Simulation summary

ZnRuNa2C6N6 [Fm-3m, #225] by DFT-PBEsol -> formation energy from the elements 0.04 eV atom⁻¹
Mn2Sn [P4/nmm] by DFT-HSE06 (remark: doubtful) -> volume 20.0 Å³ per atom [experiment: Mn2Sn (P63/mmc): volume = 15.48 Å³/atom (diffraction)]
Zn3Cu2Ta [P4/mmm, #123] by PET-OMat-S (machine-learned potential) -> elastic stiffness c44 97.02 GPa, Poisson's ratio (Hill) 0.320, polycrystalline longitudinal elastic wave velocity vl 4.401 km/s, polycrystalline shear wave velocity 2.266 km/s, ΘD (elastic) 313.3 K
NiPt2Fe [P4/mmm, #123], uniaxially strained by -2.25% along [001] by DFT-HSE06 (remark: doubtful: the result may have an error that comes from the set-up or the analysis) -> min. optical phonon freq. at Γ (imag. as negative) 112.7 cm⁻¹
Pt5Hf [Cmmm, #65] by AM05 -> formation energy from the elements -0.75 eV atom⁻¹
BaIrRhP2 [I-4m2] by DFT-PBEsol -> bulk modulus B 105 GPa
AlInN2 [I-42d, #122], uniaxial [001] strain of -1.5%, laterally clamped by AM05 -> theoretical band-gap energy 1.46 eV [experiment: Al0.5In0.5N (alloy, wurtzite, P63mc): optical gap = 2.56 eV (film, sputtered on sapphire, degenerate n-type 10^20-10^21 cm-3, Burstein-Moss shifted)]
ZrRuAuZn [I-4m2] by DFT-HSE06 -> density of electronic states g(E) within roughly 0.2 eV on either side of the Fermi level 0.298 states/eV per atom, ⟨vF⟩ 7.526 10⁵ m/s
PbSnAlLiO6 [R3, #146] by DFT-PBEsol -> bulk modulus B 114 GPa
MnNaSb [P4/nmm, #129], uniaxially strained by -1.5% along [100] by MACE-MPA-0 (machine-learned potential) -> volume 26.3 Å³ per atom
Ac4AsPH4Br2 [C2/m, #12] by TM (remark: doubtful) -> orientationally averaged effective hole mass (harmonic average) 0.441 m_0
B11 AuTi [P4/nmm, #129], uniaxially strained by +1.6% along [001] by rev-vdW-DF2 -> theoretical band-gap energy 0.00 eV
Rh2FeTi3 [P4/mmm, #123] by DFT-r2SCAN -> VRH shear modulus G 69.12 GPa, polycrystalline Young's modulus (Hill) 186.3 GPa, Poisson's ratio (Hill) 0.348, polycrystalline longitudinal elastic wave velocity vl 6.096 km/s, polycrystalline shear wave velocity 2.946 km/s, ΘD (elastic) 408.2 K
Zr2HfC2 [R-3m, #166] by DFT-r2SCAN -> volume 15.4 Å³ per atom
Al5P2As2Sb [R3m, #160] by DFT-PBEsol (remark: doubtful: the gap is so narrow that the bands may be inverted) -> orientationally averaged effective hole mass (harmonic average) 0.281 m_0
Ga2Ru [Fddd, #70] by PET-OMat-S (machine-learned potential) -> min. optical phonon freq. at Γ (imag. as negative) 70.41 cm⁻¹
NbAg3S4 [P-43m, #215] by vdW-DF (remark: without LO-TO splitting) -> highest Γ-point phonon frequency 357 cm⁻¹
Bi2InBaLi [I-4m2, #119] by PBEsol+D3(BJ) -> density of electronic states g(E) within roughly 0.2 eV on either side of the Fermi level 0.082 states/eV per atom
CdNbPt2 [P4/mmm] by LAK (remark: doubtful) -> ⟨vF⟩ 6.185 10⁵ m/s
SnCdPb2Te4 [R3m, #160] by PBE0+SOC -> theoretical band-gap energy 0.76 eV
InPdZr [Cmcm, #63] by AM05 -> density of electronic states g(E) within roughly 0.2 eV on either side of the Fermi level 0.644 states/eV per atom
SnZn2La3 [P4/mmm, #123], using the La3Zn2Al cell parameters by DFT-HSE06 -> density of electronic states g(E) within roughly 0.2 eV on either side of the Fermi level 0.682 states/eV per atom
SnNiO3 [R-3, #148], uniaxially strained by -2.25% along [11-20] by LDA+U -> total magnetic moment per atom 0.40 μ_B/atom
RbCs3Se2 [P-4m2, #115] by PBEsol+D3(BJ) -> average electron effective mass 0.32 m_0
half-Heusler ZrPdGe [F-43m] by DFT-PBEsol -> elastic stiffness c44 75.16 GPa, Poisson's ratio (Hill) 0.320, polycrystalline longitudinal elastic wave velocity vl 5.313 km/s, polycrystalline shear wave velocity 2.733 km/s, ΘD (elastic) 342.6 K
SnHfMg4O8 [F-43m, #216] by DFT-r2SCAN -> formation energy from the elements -2.86 eV atom⁻¹
IrCuAl4 [C2/m] by DFT-r2SCAN -> electron-phonon coupling constant λ 0.352, electron mean free path λ (300 K) 9.910 nm
CuTi2Ge [P4/mmm, #123], +1% (001) biaxial strain by optB88-vdW -> volume 15.0 Å³ per atom
Ti2CAs [R-3m, #166] by DFT-HSE06 (remark: doubtful: it includes the strain energy of another functional's geometry) -> energy relative to the P63/mmc phase 99.98 meV/atom
W5Ta [Cmmm, #65] by MN12-L -> density of electronic states g(E) within roughly 0.2 eV on either side of the Fermi level 0.320 states/eV per atom
FeAlSc6O2 [Fm-3m, #225] by DFT-r2SCAN -> density ρ 3.833 g/cc, average nearest-neighbor distance ⟨dNN⟩ 2.365 Å, a-axis lattice constant 8.735 Å, mean separation ⟨d⟩ between aluminum and its 12 closest neighbors 3.088 Å, mean separation ⟨d⟩ between iron and its 12 closest neighbors 3.088 Å
Cd2Mg2SSe3 [P3m1, #156], -1% (11-20) biaxial strain by PET-MAD-S 1.6+D3(BJ) (machine-learned potential) -> E_strain 1.049 meV/atom, mean biaxial stress (tension positive) -0.662 GPa